DFT results

Task: estimate the rVV10 result for Sn2As2STe4 (P-3m1) (on the lattice of Sn2Sb2STe4) (remark: without LO-TO splitting).
Answer: highest Γ-point phonon frequency 177 cm-1

Task: estimate the DFT (r2SCAN) result for GaAlB2P4 (Amm2) (on the lattice of GaAlB2As4) (remark: without LO-TO splitting).
Answer: highest Γ-point phonon frequency 599 cm-1

Task: estimate the hybrid DFT (HSE06) result for ZnCuSr<sub>2</sub> (R3m, No. 160) (remark: without LO-TO splitting).
Answer: highest Γ-point phonon frequency 156 cm-1

Task: estimate the DFT (PBEsol) result for NbTiP<sub>2</sub> (P-3m1, No. 164) (remark: without LO-TO splitting).
Answer: highest Γ-point phonon frequency 394 cm-1

Q: What does DFT (r2SCAN) give for Al<sub>5</sub>CoY (P4/mmm, No. 123) (+3% strain along [100], no Poisson relaxation) (remark: without LO-TO splitting)?
A: The highest Γ-point phonon frequency is 394 cm-1.

Task: estimate the DFT (r2SCAN) result for Al<sub>6</sub>Pt<sub>4</sub>RhRu (I4/mmm, No. 139) (remark: without LO-TO splitting).
Answer: highest Γ-point phonon frequency 374 cm-1

Q: What does DFT-LDA give for SnO (stannous oxide) (Pca2<sub>1</sub>, No. 29) (at a pressure of 2 GPa) (remark: without LO-TO splitting)?
A: The highest Γ-point phonon frequency is 511 cm-1.

Task: estimate the hybrid DFT (HSE06) result for rhombohedral antimony (biaxial ε<sub>∥</sub> = -1.5%, (10-10) plane) (remark: without LO-TO splitting).
Answer: highest Γ-point phonon frequency 166 cm-1
Experiment gives unstrained Sb (rhombohedral beta-phase (grey arsenic type), R-3m) a highest zone-centre phonon of 149.2 cm⁻¹ (Raman spectroscopy).

Q: What does PET-OMAD-S (machine-learned potential) give for HfPbK<sub>2</sub>Te<sub>4</sub> (P2/m, No. 10) (at a pressure of 2 GPa) (remark: without LO-TO splitting)?
A: The highest Γ-point phonon frequency is 173 cm-1.

Q: What does DFT (PBEsol) give for Cd<sub>3</sub>S<sub>2</sub>Se (P-4m2, No. 115) (remark: without LO-TO splitting)?
A: The highest Γ-point phonon frequency is 280 cm-1.

Task: estimate the DFT (PBEsol) result for InAl<sub>2</sub>Y<sub>6</sub>Zn<sub>3</sub> (Immm, No. 71) (remark: without LO-TO splitting).
Answer: highest Γ-point phonon frequency 260 cm-1

Q: What does r²SCAN+rVV10 give for Ti<sub>2</sub>SSe<sub>2</sub>Te (P3m1, No. 156) (remark: without LO-TO splitting)?
A: The highest Γ-point phonon frequency is 347 cm-1.